compound  space group  case  theory  remark  result  expt.
InSc3Cd2O8  No. 166  (0001) biaxial strain, ε = -2.4%  r²SCAN+D3(BJ)  -  calculated band gap 3.08 eV  -
SnCu2Au2Sb  No. 160  -  GGA-PBEsol  -  resistivity times mean free path, ρλ (along c) 20.91 10⁻¹⁶ Ω m²  -
zinc-blende ZnS  No. 216  +2% strain applied along the [110] axis  PET-MAD-S 1.6 (machine-learned potential)  -  mean lattice thermal conductivity at 300 K 36.37 W/(m K); mean lattice thermal conductivity at 300 K with a single isotope of each element 40.67 W/(m K)  ZnS (cubic, F-43m): thermal conductivity 27 W/(m K) (single crystal, undoped)
ordered Ge0.25Sn0.5Si0.25O2  No. 35  -  LDA  -  calculated smallest direct gap 1.486 eV  -
Cd2HgS3  Imm2  -  GGA-PBEsol  -  volume 25.0 Å³/atom  -
SnTe  No. 186  -  r²SCAN+rVV10  -  calculated band gap 0.00 eV  SnTe (rock-salt, Fm-3m): band gap 0.3 eV (0 K, direct)
MoNb  No. 74  -  GGA-PBEsol  -  density of states within about 0.4 eV of the Fermi level 0.692 states/eV per atom; highest zone-centre vibration of the computed cell 260.1 cm⁻¹  -
L12 Fe3Ge  -  (001) biaxial strain, ε = +0.8%  mBEEF  -  net magnetic moment 1.89 μB/atom  unstrained Fe3Ge (cubic L1_2 (ε1), Pm-3m): saturation moment per atom 1.65 μB (0 K)
Ca8BaAsP5  No. 1  -  GGA-PBEsol  -  density 2.777 g/cm³; mean distance to the nearest neighbour 2.856 Å; lattice constant a 8.114 Å; lattice constant b 8.118 Å; lattice constant c 8.585 Å; mean distance from As to its 7 nearest neighbours 3.041 Å  -
polar orthorhombic HfO2  No. 29  -  PET-MAD-S 1.6 (machine-learned potential)  -  volume 11.1 Å³/atom  HfO2 (P21/c): volume 11.53 Å³/atom (diffraction)
ordered Sc2In0.5Al0.5  No. 38  -  optB86b-vdW  -  density of states within about 0.4 eV of the Fermi level 1.179 states/eV per atom  -
Sc4As3Sb  Cmmm  -  r²SCAN  -  bulk modulus 85 GPa  -
Ca2SiO4  No. 70  -  r²SCAN+D4  without LO-TO splitting  highest zone-center phonon frequency 935 cm-1  -
CuRh2Mg3  No. 65  -  PET-OMat-S (machine-learned potential)  -  volume 15.2 Å³/atom  -
ZrBa2Li2S5  No. 12  (001) biaxial strain, ε = -0.5%  DSH  -  calculated smallest direct gap 2.829 eV  -
Ge3Si11  No. 160  +2.4% strain applied along the [1-100] axis  HSE  -  lowest optical phonon at the zone centre (negative if imaginary) 55.80 cm⁻¹  -
ordered AlP0.25As0.25Sb0.5  No. 115  -  r²SCAN  -  lowest optical phonon at the zone centre (negative if imaginary) 65.55 cm⁻¹  -
MgTi  No. 129  -  GAM  doubtful  mean Fermi velocity 2.967 10⁵ m/s  -
Hf2CN  No. 51  -  rev-vdW-DF2  -  density of states within about 0.2 eV of the Fermi level 0.366 states/eV per atom  -
In2Pt  No. 225  +1.5% strain applied along the [110] axis  WC  -  calculated band gap 0.00 eV  -
ordered AuAlSe1.5S0.5  No. 6  -  PBEsol+D3(BJ)  doubtful: it relaxed to a cell whose proportions differ from the given one's by over 8%; without LO-TO splitting  highest zone-center phonon frequency 468 cm-1  -
Mg3Te2S  No. 9  at 1 GPa  GGA-PBEsol  without LO-TO splitting  highest zone-center phonon frequency 332 cm-1  -
In3Pd2Au  No. 123  -  HSEsol+SOC  -  calculated band gap 0.00 eV  -
Zn3Ge3P3SbAs2  No. 8  -  HSE  -  energy of mixing from ZnGePAs and ZnGePSb in the R3m structure 0.145 meV/atom  -